Computed values

BaSe3 (P-421m) | DD-RSH-CAM with spin-orbit coupling | theoretical electronic band gap 2.12 eV; vs observed: band gap = 1.6 eV (powder, optical absorption edge)
BiO3Y (R3c) | DD-RSH-CAM with spin-orbit coupling | theoretical electronic band gap 4.86 eV; vs observed: BiO3Y (defective fluorite-type cubic, Fm-3m): smallest direct gap = 3.6 eV (film, spectroscopic ellipsometry and optical transmission)
imiterite (Ag2HgS2) (P21/c) | HSE06 | theoretical electronic band gap 1.40 eV
CdIn4P4S (R3m) | HSE06 | theoretical electronic band gap 1.30 eV
GdLa2O3 (P-3m1) | HSE06 | theoretical electronic band gap 0.00 eV
dolomite-type B2MnO6Sn | HSE06 | theoretical electronic band gap 4.07 eV
AlAsSeZn (Pmm2) | HSE06 | theoretical electronic band gap 1.85 eV
dolomite-type B2O6SnSr (R-3) | HSE06 | theoretical electronic band gap 5.79 eV
trirutile F6Li2Ti | r²SCAN0 | theoretical electronic band gap 8.14 eV
Ge6Ir7Y4 (Im-3m) | r2SCAN | theoretical electronic band gap 0.00 eV
GeInSe (R-3m) | HSE06 | theoretical electronic band gap 0.97 eV
AuSe2 (P21/m) | HSE06 | theoretical electronic band gap 0.32 eV
AlAsSZn (Pmn21) | HSE06 | theoretical electronic band gap 2.55 eV
Ag2CuAsO4 (P1) | r²SCAN+rVV10 | theoretical electronic band gap 0.29 eV
GeNbO4 (I41/amd) | HSE06 | theoretical electronic band gap 1.90 eV
BSi3Zr5 (P63/mcm) | r2SCAN | theoretical electronic band gap 0.00 eV